DFT results

[isotropic Eliashberg theory in PBEsol] C15 ThMg2: Tc (isotropic Migdal–Eliashberg) = 1.3 K
[PBE] Lu2TeO6 (P2_12_12): formation energy from the elements = -2.46 eV/atom
[HSE06] LiZnPS4 (P-421m): computed Eg^dir = 3.95 eV
[r2SCAN+rVV10] AgCuBr4 (P-1) (remark: the magnetic order is undecided): largest atom-resolved magnetic moment = 0.46 μB, net magnetization = 0.02 T, E(lowest non-FM order) − E(FM) = -3 meV per magnetic atom
[HSE06] NaAuO2 (C2/m): total magnetic moment per atom = 0.00 μB per atom
[r2SCAN] VO (P63/mmc): formation energy from the elements = -2.22 eV/atom; vs experiment: VO (face-centred cubic, Fm-3m): formation enthalpy = -431.8 kJ/mol (298 K)
[r2SCAN] Co2Ni3Ga6 (P4/mmm): mean atomic volume = 12.7 Å3/atom
[r2SCAN] Tl4GeS4 (Cc): mean atomic volume = 28.7 Å3/atom; vs experiment: volume = 27.51 Å³/atom (diffraction)